compound  symmetry  case  method  remark  result  lab value
tetragonal SnGa4Pt3Sr2  No. 115  potassium dopant on a strontium site, 1 in 8  HSE06  doubtful  substitution energy 1.87 eV  -
Mn2Co3PtNi2  Cmmm  -  PBEsol  -  net magnetic moment 1.07 μB per atom  -
orthorhombic Ti2HfSb  No. 63  -  r2SCAN  -  volume 19.5 Å³ per atom  -
rhombohedral MoZrTi2C4  No. 160  -  BEEF-vdW  doubtful: it includes the strain energy of another functional's geometry  formation energy -0.65 eV per atom  -
ilmenite-type TiZnO3  -  hafnium dopant on a zinc site, 12.5% Hf  r2SCAN  -  net spin moment of the cell 2 μB; largest spin moment on one atom 0.298 μB  -
rhombohedral La3Ba  No. 166  (10-10) surface plane, 10.8 Å film  AM05  -  surface energy 0.83 J/m²  -
trigonal Al3Ga5TeSe7  No. 156  antimony dopant on a selenium site (site 4 of 7), 3.57% Sb  rVV10  doubtful: the moment doesn't fit the electron count, so bands are partly filled on this k-mesh  net spin moment of the cell 0.623 μB; largest spin moment on one atom 0.057 μB  -
tetragonal Ga2MoTi3  No. 123  aluminum dopant on a gallium site, 1 in 8  HSE06  -  density of states within about 0.4 eV of the Fermi level 0.406 states/eV per atom  -
tetragonal Al2BeSiN4  No. 121  tin dopant on an aluminum site, 1 in 16  MACE-MPA-0 (machine-learned potential)  -  substitution energy 4.95 eV  -
orthorhombic Cu3AgRu2  No. 38  (010) surface plane, 6.3 Å film  PBEsol  -  surface energy 1.86 J/m²  -
tetragonal Cu2Pd3W  No. 123  silver dopant on a copper site, 1 in 8  PBEsol  -  substitution energy 0.38 eV  -
hexagonal Pt6MoCr  No. 187  -  r2SCAN+rVV10  -  formation energy -0.27 eV per atom  -
monoclinic Al2O3  No. 14  (010) surface plane, 12.0 Å film  rSCAN  doubtful: it includes the strain energy of another functional's geometry  surface energy 1.38 J/m²  Al2O3 (phase not stated): mean surface energy 0.9 J/m²
monoclinic CoC4N2H8O4  No. 12  -  r2SCAN+D3(BJ)  -  volume 8.5 Å³ per atom  volume 8.70 Å³/atom (120 K, diffraction)
cubic Sn2Ir  No. 225  -  HSE03  -  density of states within about 0.4 eV of the Fermi level 0.378 states/eV per atom  -
orthorhombic IrMoSi  No. 62  arsenic dopant on a silicon site, 1 in 8  LDA  doubtful: it includes the strain energy of another functional's geometry  substitution energy 1.49 eV  -
Fe4PtNi  -  (110) film, about 8 Å thick (on the ordered crystal's own axes), with Ru for the outermost Fe  HSE06  -  net magnetic moment 1.42 μB per atom  -
rhombohedral La2CSe  No. 166  -  r2SCAN  -  lattice constant a 4.043 Å; lattice constant c 21.09 Å; density 6.153 g/cm³; mean distance to the nearest neighbour 2.842 Å; mean distance from La to its 3 nearest neighbours 2.753 Å  -
tetragonal CdMg2CaTe2Se2  No. 139  -  rMS-RPBEl  -  volume 26.3 Å³ per atom  -
tetragonal CuAu6Pd  No. 123  neutral vacancy on the gold sublattice (next to 8 Au and 4 Pd), 32-atom cell, from the pure elements  HSE06  doubtful: it includes the strain energy of another functional's geometry  formation energy 0.98 eV  -
tetragonal Pd2YMg  No. 123  neutral vacancy on the yttrium sublattice, 32-atom cell, from the pure elements  OFR2  doubtful: it includes the strain energy of another functional's geometry  formation energy 2.49 eV  -
triclinic MnCsTe2  No. 2  magnesium dopant on a manganese site, 1 in 8  r2SCAN  -  substitution energy -0.21 eV  -
trigonal WTa2Se4Te2  No. 156  -  r2SCAN+rVV10  doubtful: the cell's symmetry or starting geometry may have kept it from a lower structure  density of states within about 0.4 eV of the Fermi level 0.542 states/eV per atom  -
orthorhombic In2CuAu8  No. 71  (001) surface plane, 11.8 Å film  PBEsol  -  calculated band gap 0.00 eV  -
rhombohedral GaMn  No. 166  lead dopant on a gallium site (site 2 of 3), 1 in 13  HSE06  -  density of states within about 0.4 eV of the Fermi level 0.423 states/eV per atom; spin polarisation near the Fermi level -39.49 %; largest spin moment on one atom 3.861 μB  -
rhombohedral Cd4MgS3Se2  No. 160  (11-20) surface plane, 4.2 Å film  MS0  doubtful: it includes the strain energy of another functional's geometry  surface energy 0.33 J/m²  -
ZnMo2  -  film with its surfaces parallel to the (10-10) planes, about 12 Å thick ({211} on the underlying cubic axes), with Nb for the outermost Mo  MGGAC  -  density of states within about 0.2 eV of the Fermi level 0.557 states/eV per atom; spin polarisation near the Fermi level 23.28 %; largest spin moment on one atom 0.264 μB  -
MnGa4  Im-3m  Ag substituting for Ga, 1 in 32  vdW-DF2  -  density of states within about 0.4 eV of the Fermi level 0.383 states/eV per atom; net spin moment of the cell 0.000 μB; largest spin moment on one atom 0.779 μB  -
trigonal Ga6Zr10C  No. 162  neutral vacancy on the zirconium sublattice (site 1 of 3), 34-atom cell, from the pure elements  r2SCAN+SOC  doubtful: it includes the strain energy of another functional's geometry  formation energy 3.02 eV  -
orthorhombic Pt2YGe  No. 62  (001) surface plane, 8.3 Å film  r2SCAN+SOC  -  surface energy 1.39 J/m²  -
tetragonal HgCuAgGeTe4  No. 82  -  HSE06  -  calculated widest gap near the Fermi level 0.222 eV; calculated gap between filled and empty levels 0.222 eV  -
CdHg4ZnS6  Cm  (010) surface, 18.4 Å film  LDA  doubtful: it includes the strain energy of another functional's geometry  surface energy 0.35 J/m²  -